Calculated properties

At the DFT (LDA) level, Cd2Zn3O5 (space group R3m) shows a volume of 13.0 Å³ per atom.
In the lab, LaPt2B (P6222) shows a volume of 17.38 Å³/atom (diffraction). According to DFT (PBE), hexagonal LaPt<sub>2</sub>B (space group P6<sub>2</sub>22, #180) has a volume of 17.9 Å³ per atom.